First-principles data

At the LDA level, monoclinic Bi6S2Te7 [No. 12] shows a computed E_gap of 0.33 eV. At the HSE06 level, orthorhombic RbHg2InTe4 [No. 23] shows a computed E_gap of 2.10 eV. According to HSE06, orthorhombic Ca2MgCo2 [No. 71] (on the lattice of Ca2MgRh2) has a computed E_gap of 0.00 eV. According to HSE06, cubic BaSrAgBi [No. 216] (+2% biaxial strain in the (111) plane, other dimensions held) has a computed E_gap of 0.25 eV. According to HSE06+D3, trigonal Mg2Al2Se5 [No. 164] has a computed E_gap of 2.21 eV. At the r2SCAN level, tetragonal Fe6CoSi [No. 123] (+1% biaxial strain in the (110) plane) shows a computed E_gap of 0.00 eV. According to HSE12s, tetragonal TiCoNi2Ge2 [No. 99] has a computed E_gap of 0.00 eV. At the HSE06 level, Ta2V3W [R-3m] shows a computed E_gap of 0.00 eV. At the SCAN level, monoclinic C4H8N2O3 [No. 4] (at 1 GPa) shows a computed E_gap of 4.78 eV. In the lab, C4H8N2O3 (P21) at ambient pressure shows an optical gap of 4.95 eV (powder, 300 K, optical absorption onset). At the mBEEF level, tetragonal Cu2Co8In5Ga [No. 139] shows a computed E_gap of 0.00 eV. According to HSE06, orthorhombic SrScF5 [No. 71] has a computed E_gap of 8.96 eV. According to r2SCAN, monoclinic BaCaRh4In2 [No. 10] (+3.6% biaxial strain in the (001) plane) has a computed E_gap of 0.00 eV.